Computed values

Task: estimate the HSE06 result for AuRh3Ta2 [Pm].
Answer: volume 15.5 A^3/atom

Task: estimate the SevenNet-l3i5 (machine-learned potential) result for CdPb3Se3Te [R3m].
Answer: Voigt–Reuss–Hill shear modulus 5.82 GPa, Hill Young's modulus E_H 15.89 GPa, c11 42.75 GPa, c12 32.00 GPa, c13 11.62 GPa and c33 16.58 GPa

Q: What does r²SCAN give for CoB (cobalt monoboride) [Cmcm] (+2.25% shear deformation between [010] and [100])?
A: The lowest q = 0 optical phonon frequency ν_opt (minus sign if imaginary) is 193.0 cm⁻¹.

Task: estimate the PBE0 result for ilmenite sodium metaniobate (under biaxial strain of -2% in the (0001) plane).
Answer: calculated bandgap 6.52 eV
Experiment gives unstrained NaNbO3 (Pbcm) a band gap of 3.78 eV (295 K, spectroscopic ellipsometry).

Task: estimate the PBEsol result for Ir4LaSr [F-43m] (remark: without LO-TO splitting).
Answer: highest phonon wavenumber at q = 0 (without LO–TO splitting) 196 cm⁻¹

Task: estimate the PET-OMAD-S (machine-learned potential) result for NaYS2 [R-3m].
Answer: volume 22.1 A^3/atom
Experimentally, it has a volume of 22.49 Å³/atom (302 K, diffraction).

Q: What does HSE06 give for Hf4MoPd [P4/mmm] (cell parameters taken from Ti4MoPd)?
A: The electronic density of states near the Fermi level (within about 0.2 eV) is 0.725 states/eV per atom.

Task: estimate the r²SCAN result for C4GeSi3Sn2 [R3m] (at p = 4.5 GPa).
Answer: volume 14.1 A^3/atom

Task: estimate the r²SCAN result for Cd2CsKPo2S [Cm].
Answer: electron band mass 0.17 mₑ

Q: What does PBEsol give for AgPd2Zn [Fm-3m]?
A: The lowest q = 0 optical phonon frequency ν_opt (minus sign if imaginary) is 145.7 cm⁻¹.

Task: estimate the HSE06 result for BiOSe [I4/mmm].
Answer: lowest q = 0 optical phonon frequency ν_opt (minus sign if imaginary) 46.53 cm⁻¹

Task: estimate the r²SCAN result for orthorhombic platinum monogermanide.
Answer: lattice parameter a 5.777 angstrom, cell length b 3.717 angstrom, unit-cell parameter c 6.114 angstrom, mass density 13.54 g/cm^3, mean NN distance 2.482 angstrom and shortest Ge nearest-neighbour distance 2.482 angstrom
In experiments on it, a = 5.732, b = 3.701, c = 6.088 Å (diffraction, on the paper's own axes).

Task: estimate the rev-vdW-DF2 result for Cd2MgPd3Zn2 [Immm] (remark: doubtful: it includes the strain energy of another functional's geometry).
Answer: energy of mixing ΔE_mix (reference states: Mg3Pd3Zn2 and Cd3Pd3Zn2, both in space group Immm) -2.996 meV/atom

Task: estimate the r²SCAN result for CaCdK2Sb2 [P-4m2] (ε_[100] = -1.2%, uniaxial).
Answer: strain energy per atom 0.689 meV/atom and uniaxial stress (tension positive) -0.531 GPa

Q: What does PET-OMat-S (machine-learned potential) give for CrMo3W2 [Amm2]?
A: The volume is 15.3 A^3/atom.

Q: What does PBEsol give for InY2 [P63/mmc]?
A: The electronic density of states near the Fermi level (within about 0.2 eV) is 1.391 states/eV per atom.

Q: What does AM05 give for Al2Co2NiPt [P4mm]?
A: The net spin moment is 0.26 μ_B/atom.

Q: What does HISS+SOC give for ordered Hf0.5Zr0.5Mo [P4/mmm]?
A: The electronic density of states near the Fermi level (within about 0.2 eV) is 1.186 states/eV per atom and the average Fermi velocity is 4.682 10⁵ m/s.

Q: What does HSE06 give for N2PbSr [I-42d] (remark: without LO-TO splitting)?
A: The highest phonon wavenumber at q = 0 (without LO–TO splitting) is 588 cm⁻¹.

Task: estimate the rev-vdW-DF2 result for Hf2Si (dihafnium silicide) [I4/mcm] (ε_[110] = +2%, uniaxial).
Answer: electronic density of states near the Fermi level (within about 0.2 eV) 0.394 states/eV per atom, strain energy per atom 4.989 meV/atom and uniaxial stress (tension positive) 4.310 GPa

Q: What does PBEsol give for MgO4Ti2 [Fd-3m] (+2% [001] uniaxial strain, lateral dimensions fixed)?
A: The calculated bandgap is 0.00 eV.

Task: estimate the r²SCAN result for NbPtSe8Sn2 [P2/m] (remark: doubtful: it includes the strain energy of another functional's geometry).
Answer: formation energy per atom -0.50 eV atom⁻¹

Q: What does PBEsol give for AgInSn [P42/mmc]?
A: The formation energy per atom is -0.03 eV atom⁻¹.

Q: What does BEEF-vdW give for Ba2NSbZn [P4/mmm]?
A: The volume is 29.6 A^3/atom.

Q: What does PET-OMat-S (machine-learned potential) give for CCr2Ga2Y [P4/mmm]?
A: The B_0 is 134 GPa.

Task: estimate the PET-OMat-S (machine-learned potential) result for Rb2Li2SSe [P4mm].
Answer: formation energy per atom -1.19 eV atom⁻¹

Q: What does HSE06 give for ordered Sn0.125Ge0.125Si0.75 [Pmm2] (at p = 1 GPa)?
A: The lattice parameter a is 3.942 angstrom, the cell length b is 3.942 angstrom, the unit-cell parameter c is 11.20 angstrom, the mass density is 3.432 g/cm^3, the mean NN distance is 2.392 angstrom and the shortest Ge nearest-neighbour distance is 2.405 angstrom.

Q: What does SCAN+rVV10 give for Au3Pt [P4/mmm]?
A: The volume is 16.3 A^3/atom.

Task: estimate the HSE06+D3 result for BS [P-3m1].
Answer: calculated lowest direct bandgap 4.422 eV

Q: What does PBEsol give for AlGa2N3 [I-4m2] (under biaxial strain of -2.25% in the (110) plane)?
A: The strain energy per atom is 10.23 meV/atom and the avg. in-plane stress (+ = tension) is -6.433 GPa.

Q: What does r²SCAN give for TaB4 [P63/mmc] (remark: without LO-TO splitting)?
A: The highest phonon wavenumber at q = 0 (without LO–TO splitting) is 946 cm⁻¹.

Q: What does r2SCAN+SOC give for Al4PAs2Sb [I-42m]?
A: The formation energy per atom is -0.55 eV atom⁻¹.